- B6AlP7 [R3m, rhombohedral]: DFT (PBE) mean atomic volume 12.8 Å³/atom
- In5BN6 [Cm]: PET-MAD-S 1.6 (machine-learned potential) mean atomic volume 13.8 Å³/atom
- Ga3Al3As2Sb4 [Cm, monoclinic], -1.6% equibiaxial strain in (100): DFT (r2SCAN) mean atomic volume 26.3 Å³/atom
- Rh2S3 [R-3c, rhombohedral], 6 GPa: DFT (PBE) mean atomic volume 15.9 Å³/atom [measured: Rh2S3 (Pbcn) at ambient pressure: volume 15.54 Å³/atom (diffraction)]
- Hf3Si3N8 [P-6, hexagonal]: DFT (PBEsol) mean atomic volume 13.5 Å³/atom
- HfZrO4 [P-4m2], -3% biaxial strain in the (100) plane: DFT (r2SCAN) mean atomic volume 10.8 Å³/atom
- Fe3CoNi2 [C2/m, monoclinic], uniaxially strained by +2% along [001]: PET-OMat-S (machine-learned potential) mean atomic volume 11.3 Å³/atom
- Ti2PbCN2 [P3m1, trigonal]: optB88-vdW mean atomic volume 12.7 Å³/atom
- orthorhombic perovskite BaTiO3, +0.5% equibiaxial strain in (001): PET-OMAD-S (machine-learned potential) mean atomic volume 12.9 Å³/atom [measured: unstrained BaTiO3 (Amm2): volume 12.87 Å³/atom (diffraction)]
- ScZnAlO4 [R3m], -3% biaxial strain in the (0001) plane: MACE-MPA-0 (machine-learned potential) mean atomic volume 10.8 Å³/atom
- orthorhombic tridymite (SiO2) [C222_1, orthorhombic], uniaxially strained by -0.75% along [100]: DFT (PBE) mean atomic volume 15.5 Å³/atom [measured: unstrained SiO2 (C2221): volume 15.08 Å³/atom (diffraction)]
- KScZr2O6 [Amm2]: DFT (PBE) mean atomic volume 14.4 Å³/atom
- L1₂-ordered Pt3Ag: DFT (r2SCAN) mean atomic volume 15.6 Å³/atom [measured: volume 14.83 Å³/atom (diffraction)]
- B13Si2 [R-3m, rhombohedral]: PET-OMAD-S (machine-learned potential) mean atomic volume 9.0 Å³/atom
- HfZr2N3 [C2/m, monoclinic], C2/m ordered phase, 50% dissimilar pairs: DFT (PBEsol) mean atomic volume 11.6 Å³/atom
- cubic TaC: DFT (PBEsol) mean atomic volume 10.9 Å³/atom [measured: volume 11.04 Å³/atom (diffraction)]
- zincblende SiGe: GFN1-xTB (tight binding) mean atomic volume 23.1 Å³/atom
- ZrPCl [P-4m2, tetragonal], 0.5 GPa: DFT (PBEsol) mean atomic volume 20.7 Å³/atom
- Hf3NbC4 [Pm-3m], at 4 GPa: DFT-LDA mean atomic volume 11.5 Å³/atom
- B20 RuGe, 4 GPa: MACE-MPA-0 (machine-learned potential) mean atomic volume 14.3 Å³/atom
- CaGa2 [Fd-3m, cubic]: DFT (r2SCAN) mean atomic volume 20.4 Å³/atom
- Zn2Cu [Fd-3m, cubic]: RPBE mean atomic volume 14.5 Å³/atom
- sinoite (Si2N2O), +1.2% equibiaxial strain in (010): DFT (PBEsol) mean atomic volume 12.2 Å³/atom [measured: unstrained Si2N2O (Cmc21): volume 11.70 Å³/atom (diffraction)]
- CuGaO2 [Cmc21], at 10 GPa: DFT (PBEsol) mean atomic volume 10.6 Å³/atom [measured: CuGaO2 (R-3m) at ambient pressure: volume 11.32 Å³/atom (diffraction)]
- ReAsF [P-6m2, hexagonal]: rev-vdW-DF2 mean atomic volume 14.9 Å³/atom
- Sc2In3GaN6 [Cm]: DFT (PBE) mean atomic volume 12.1 Å³/atom
- As5SbSe2Te7 [P3m1, trigonal]: r²SCAN+rVV10 mean atomic volume 27.6 Å³/atom
- SnPb2SeTe2 [P3m1, trigonal]: rev-vdW-DF2 mean atomic volume 32.0 Å³/atom
- SrBaTi2O6 [P4/mmm]: DFT (PBE) mean atomic volume 12.7 Å³/atom
- anatase-type SnO2, -4.5% equibiaxial strain in (100): DFT (PBEsol) mean atomic volume 12.9 Å³/atom [measured: unstrained SnO2 (P42/mnm): volume 11.91 Å³/atom (diffraction)]
- BiCrVO6 [P4_2nm, tetragonal]: PBE+U mean atomic volume 11.7 Å³/atom
- perovskite TiFeO3 [Pnma]: DFT (PBEsol) (remark: not the ground state) mean atomic volume 9.8 Å³/atom [measured: TiFeO3 (R-3): volume 10.53 Å³/atom (diffraction)]